Calculated properties

Q: What does HSE06 give for the (110) surface of Ca3MgAg2 in P4/mmm (10.3 Å film) (remark: doubtful: it includes the strain energy of another functional's geometry)?
A: The surface energy is 0.6 J/m2.

Q: What does SCAN+rVV10 give for Li₂RhAl in F4̄3m?
A: The density of states within about 0.4 eV of the Fermi energy is 0.280 states/eV per atom.

Task: estimate the PBEsol result for a (100)-oriented surface of Cs₅H₄Br in C2/m (13.2 Å thin film).
Answer: VBM depth below vacuum 3.0 eV

Task: estimate the PBEsol result for a (010)-oriented surface of FePt₃Cu₂ in Cmmm (11.7 Å thin film).
Answer: mean nearest-neighbour distance 2.594 Å, film thickness measured between the outermost atomic centers 9.673 Å and shortest interatomic distance 2.575 Å

Task: estimate the r²SCAN result for neutral antisite yttrium on the rhodium sublattice (Y_Rh) in Y₅Rh₂Pd in Fmmm (32-atom supercell, referenced to the pure elements).
Answer: defect formation energy 4.3 eV

Task: estimate the HSE06 result for aluminum incorporated on the indium sublattice (Al_In) in chalcopyrite copper indium ditelluride (1 of 8 replaced).
Answer: theoretical largest energy gap near the Fermi level 1.169 eV and theoretical energy separation between the highest filled and lowest empty states 1.169 eV
Experiment gives undoped CuInTe2 (I-42d) a band gap of 0.95 eV.

Q: What does HSEsol give for TiCu₂ in Cmcm?
A: The density of states within about 0.4 eV of the Fermi energy is 0.292 states/eV per atom.

Task: estimate the r2SCAN+SOC result for the (11-20) surface of Y2TeS in P63/mmc (10.0 Å film) (remark: doubtful: it includes the strain energy of another functional's geometry).
Answer: surface energy 1.0 J/m2

Q: What does r²SCAN give for a (100)-oriented surface of KNaCdSnS₄ in I4̄ (13.9 Å thin film)?
A: The surface energy is 0.3 J/m2.

Task: estimate the WC result for yttrium incorporated on the calcium sublattice (Y_Ca) in Sr₂CaCu₂ in P4/mbm (1 of 6 replaced) (remark: doubtful: it includes the strain energy of another functional's geometry).
Answer: energy of substitution 0.3 eV

Q: What does r²SCAN give for a (110)-oriented surface of TiW in Cmme (3.9 Å thin film)?
A: The work function φ is 4.0 eV.

Q: What does r²SCAN give for the (010) surface of NaAlSe2 in C2/c (13.2 Å film)?
A: The surface energy is 0.2 J/m2.

Task: estimate the r²SCAN result for Cs₃Au₂Br in P4/mmm.
Answer: ΔH_f -1.0 eV per atom

Q: What does HSE06 give for Sn6Ge7Si3 in Pm?
A: The theoretical energy separation between the highest filled and lowest empty states is 0.000 eV.

Task: estimate the r2SCAN+SOC result for a 2D sheet of MgSnGe₂O₆ in R3 (2 layers thick) (remark: doubtful).
Answer: electron affinity 2.5 eV

Task: estimate the r²SCAN result for a neutral Ti-on-Sn antisite in Ti6PdSn in Pm-3 (32-atom cell, from the pure elements).
Answer: defect formation energy 1.8 eV

Q: What does HSE06 give for the (111) surface of YbIn3 in Pm-3m (7.9 Å film)?
A: The density of states within about 0.2 eV of the Fermi energy is 0.499 states/eV per atom.

Task: estimate the HSE06 result for a (110)-oriented surface of RuCo₂Al in Fm3̄m (6.1 Å thin film).
Answer: magnetic moment 1.4 μB per atom

Q: What does r2SCAN+rVV10 give for magnesium diiodide (MgI₂) in R3̄m?
A: The cell volume per atom is 34 Å³/atom.
As measured, MgI2 (P-3m1) has a volume of 34.18 Å³/atom (150 K, diffraction).

Task: estimate the PET-MAD-S 1.6 (machine-learned potential) result for cadmium incorporated on the germanium sublattice (Cd_Ge) (site 2 of 3) in IrGe₄ in P3₁21 (1 of 24 replaced).
Answer: energy of substitution 0.6 eV

Task: estimate the WC result for a neutral niobium vacancy (V_Nb) in niobium disilicide (NbSi₂) in P3₁12 (cell size N_atoms = 27).
Answer: density of states within about 0.4 eV of the Fermi energy 0.330 states/eV per atom

Q: What does r2SCAN0+SOC give for tellurium incorporated on the chromium sublattice (Te_Cr) in C40 chromium disilicide in P6₂22 (16.7% Te doping) (remark: doubtful: the k-points may have missed a band edge, or a crossing of bands)?
A: The theoretical largest energy gap near the Fermi level is 1.028 eV and the theoretical energy separation between the highest filled and lowest empty states is 1.028 eV.
In the lab, undoped CrSi2 (C40, P6222) shows a band gap of 0.35 eV (thermal gap, resistivity and Hall effect).

Task: estimate the HSE06 result for a neutral interstitial hydrogen atom (Hᵢ) in YPtZnAl₂ in I4mm (25-atom supercell, referenced to the pure elements) (remark: doubtful: it includes the strain energy of another functional's geometry).
Answer: defect formation energy 0.2 eV

Q: What does r²SCAN give for a (0001)-oriented film of Au₂In₃ (with a thickness of about 13 Å)?
A: The density of states within about 0.2 eV of the Fermi energy is 0.355 states/eV per atom.